- rhombohedral BiAlO3 in R3c: PBE unit cell dimension a 5.422 angstrom, unit cell dimension c 13.46 angstrom, crystal density 8.255 g/cc, mean distance to the closest neighbouring atom 1.985 angstrom, minimum distance from O to its nearest neighbors 1.896 angstrom, longest O–X distance (X = first-shell neighbor) 1.998 angstrom; vs expt.: a = 5.375, c = 13.391 Å (powder), density = 8.201 g/cm³ (perovskite, from unit-cell volume)
- K2NiF4-type RuBa2O4 in I4/mmm, uniaxially strained by +2% along [100]: LAK electronic DOS in a window of about ±0.2 eV centered on the Fermi energy 0.552 states/eV per atom
- BiAgO2 in P6_3/mmc: PBEsol calculated minimum direct band gap 1.589 eV
- CsCl-type AuLi in Pm-3m: RPBE calculated VBM–CBM gap 0.00 eV